Computed values

Compound	Space group	Case	Functional	E_vac − E_VBM [eV]	measured
(001) B1 sodium bromide surface	-	11.8 Å thick layer	DFT (PBEsol)	6.39	-
LiOH (anhydrous lithium hydroxide)	P4/nmm, tetragonal	sheet, 2-layer slab	HSE06@PBE	6.42	-
(010) Ga4As3Sb surface	Cm, monoclinic	6.1 Å thick layer	vdW-DF-cx	5.11	-
(110) zinc-blende ZnSe surface	F-43m, cubic	10.0 Å thick layer	HSE06@PBE	6.35	ionisation energy 6.82 eV ((110) face)